First-principles data

crystal  symmetry  case  experiment  theory  remark  calculated electronic band gap [eV]
BaSrPbZrO6  No. 216  -  -  revPBE  -  2.6
SnGeSi6  Cm  -  -  GFN1-xTB (tight binding)  doubtful: the gap is so narrow that the bands may be crossed or inverted  0.1
ordered Mg0.5Cd0.25Zn0.25Se  No. 12  -  -  DFT (PBE)  -  0.5
SrAl2PbO6  No. 155  at 12 gigapascals  -  GLLB-SC  -  0.9
ZnCdTe2  P3m1  -2.25% uniaxial strain along [11-20]  -  DFT (PBE)  -  0.5
Li3SrGaTe4  No. 215  -  -  GW (G0W0@PBE)  -  2.0
ScAl2N3  No. 186  shear strain of +2.25% between the [1-100] and [11-20] directions  -  HSEsol  -  4.5
SnTa2CGe2  I-4m2  -  -  DFT-LDA  -  0.0
Hf2GaAl  Cmmm  +2% biaxial strain in the (010) plane  -  r2SCAN meta-GGA  -  0.0
AlScO3  No. 12  -  -  HSE06 hybrid DFT  -  6.2
ZrCl4  P2/c  -4.5% uniaxial strain along [010]  -  DFT-LDA  -  3.3
AlB2N3  No. 36  shear strain of +3.6% between the [010] and [001] directions  -  GW (G0W0@PBE)  -  5.6
Ga2AlN3  No. 44  [010] axis strained by +2%, remaining dimensions unchanged  Ga2AlN3 (alloy, P63mc): band gap 4.09 eV (film, photoluminescence peak)  r2SCAN meta-GGA  -  2.8
BaFCl  No. 129  in the PbFCl lattice  -  HSE06@PBE  -  6.5
GaAl2P2As  Cm  -  -  RPBE  -  1.7
α-Bi2O3  P21/c  -3% biaxial strain in the (010) plane  unstrained Bi2O3 (α, monoclinic, P21/c): band gap 2.8 eV  AM05  -  2.2
SiO2  No. 182  ε_biax = -1.2% in the (10-10) plane  unstrained SiO2 (quartz, P3121): band gap 9.0 eV (approximate)  GLLB-SC  -  9.9
ordered GeS0.5Se0.5  No. 6  +3% (001) biaxial strain, out-of-plane dimension fixed  unstrained GeS0.5Se0.5 (alloy, Pnma): band gap 1.38 eV (polarised absorption and photoreflectance)  r2SCAN meta-GGA  -  1.4
ordered SnS1.5Se0.5  No. 6  ε_biax = +3% in the (100) plane  -  GW (G0W0@PBEsol)  -  1.1
α-SnSe  -  shear strain of +0.75% between the [001] and [100] directions  unstrained SnSe (orthorhombic layered, Pnma): band gap 0.98 eV (80 K, optical absorption)  HSE06 hybrid DFT  -  1.0
In2AlSb3  No. 119  -  -  PBE0  -  1.4
ordered Mg0.6Zn0.4Se  No. 71  -  -  DFT (PBE)  -  0.5
LiAsO2  R-3m  on the lattice of LiSbO2  -  GW (G0W0@PBE)  -  1.0
Sb2O3  No. 164  -  Sb2O3 (phase not stated): band gap 4.2 eV  GW (G0W0@PBE)  -  0.6
ScPt  Pm-3m  on the lattice of ScRu  unstrained ScPt (CsCl type, Pm-3m): band gap 0 eV (a metal, no gap)  DFT (PBEsol)  -  0.0
Mg2ZnCl6  C2/m  +1% biaxial strain in the (001) plane  -  HSE06@PBE  -  6.0
ordered Cd0.5Zn0.5F2  No. 65  at 12 gigapascals  -  HSE06@PBE  -  5.4
GePbC2  P3m1  -  -  r2SCAN meta-GGA  -  0.0
BiP4TaO10  No. 7  -  -  HSE06@PBE  -  2.6
SrPdGa3  No. 63  +2% uniaxial deformation along [100]  -  DFT (PBEsol)  -  0.0
Ti2N2O  No. 36  -  -  GW (G0W0@PBE)  -  3.4
ordered WReS3.5Se0.5  No. 6  -  -  r2SCAN+D3(BJ)  -  0.0